Benchmark for BaH2SiP4O14 (P-1)

Volume: calculated: r2SCAN 11.72 Å³/atom | experiment: 11.63 Å³/atom (diffraction)